| Formula | Space group | Case | Theory | Result | measured |
|---|---|---|---|---|---|
| SbNbTe4 | P2/m | Mo substituting for Nb, 1 in 4 | PBEsol | lattice constant a 6.199 Å; lattice constant b 3.759 Å; lattice constant c 7.467 Å; mean distance from the doped site to its 6 nearest neighbours 2.732 Å; change in volume per atom -1.171 % | - |
| Sc₃In₂N₅ | C2/m | - | r2SCAN | lattice constant a 10.66 Å; lattice constant b 3.249 Å; lattice constant c 7.928 Å | - |
| AgFeGa₄Se₈ | P1 | Br dopant on a Se site (BrSe) (site 2 of 4), 1 in 16 | PBE | lattice constant a 5.518 Å; lattice constant b 7.055 Å; lattice constant c 10.61 Å; mean distance from the doped site to its 3 nearest neighbours 2.748 Å; change in volume per atom 1.831 % | - |
| NaCdP | P63mc | - | r2SCAN | lattice constant a 4.354 Å; lattice constant c 9.225 Å | - |
| PbCaRu₂O₆ | I4̄2m | - | PBE | lattice constant a 5.506 Å; lattice constant c 8.028 Å; density 7.442 g/cm³; mean distance to the nearest neighbour 2.102 Å; mean distance from Ru to its 6 nearest neighbours 2.006 Å | - |
| SnO2 | I-4 | - | PBE | lattice constant a 10.04 Å; lattice constant c 5.789 Å; density 3.432 g/cm³; mean distance to the nearest neighbour 1.960 Å; shortest distance between two atoms 1.958 Å | SnO2 (cassiterite, P42/mnm): density 6.95 g/cm³ (single crystal) |
| Hf2Te3S3 | - | I substituting for S (next to 2 Hf and 1 Te) in a sheet, 1 in 12 | PBE | lattice constant a 3.750 Å; lattice constant b 5.757 Å; height between the outermost atoms 7.114 Å; mean distance from the doped site to its 3 nearest neighbours 3.103 Å; change in area per atom 5.189 % | - |
| Zr4VC5 | R-3m | B substituting for C (site 2 of 3), 20% B | PBEsol | lattice constant a 3.240 Å; lattice constant c 40.21 Å; mean distance from the doped site to its 6 nearest neighbours 2.417 Å; change in volume per atom 2.268 % | - |
| CaMg | R-3m | - | PBE | lattice constant a 3.704 Å; lattice constant c 16.62 Å; density 1.625 g/cm³; mean distance to the nearest neighbour 3.499 Å; shortest distance between two atoms 3.499 Å | - |
| W₂MoSi₆ | C222 | - | LDA | lattice constant a 4.561 Å; lattice constant b 7.907 Å; lattice constant c 6.568 Å; density 8.862 g/cm³; mean distance to the nearest neighbour 2.547 Å; shortest distance between two atoms 2.541 Å | - |
| hafnium dioxide (HfO₂) | - | thin (001)-oriented layer, about 10 Å thick | PBEsol | lattice constant a 3.987 Å; lattice constant b 3.987 Å; mean distance to the nearest neighbour 2.053 Å; height between the outermost atoms 8.772 Å | - |
| Al₃InSb₄ | P4̄3m | P dopant on a Sb site (PSb), 1 in 16 | PBEsol | lattice constant a 6.207 Å; mean distance from the doped site to its 4 nearest neighbours 2.468 Å; change in volume per atom -2.160 % | - |
| BiSbSeTe₂ | C2/m | - | PBE+D3(BJ) | lattice constant a 19.76 Å; lattice constant b 4.242 Å; lattice constant c 7.356 Å; density 7.219 g/cm³; mean distance to the nearest neighbour 2.995 Å; β of the conventional cell 97.11 ° | - |
| FeSi-type OsSi | P213 | - | PBE | lattice constant a 4.793 Å | a = 4.729 Å (cubic FeSi type, 300 K) |
| InAl2Sb3 | P1 | Ge substituting for Al (site 4 of 4), 1 in 8 | r2SCAN | lattice constant a 4.466 Å; lattice constant b 7.750 Å; lattice constant c 11.77 Å; mean distance from the doped site to its 4 nearest neighbours 2.753 Å; change in volume per atom 0.712 % | - |
| molybdenum (Mo) | Im3̄m | - | PBE | lattice constant a 3.158 Å; density 10.12 g/cm³; mean distance to the nearest neighbour 2.735 Å; shortest distance between two atoms 2.735 Å | a = 3.147 Å (body-centred cubic), density 10.22 g/cm³ (bcc, 293 K) |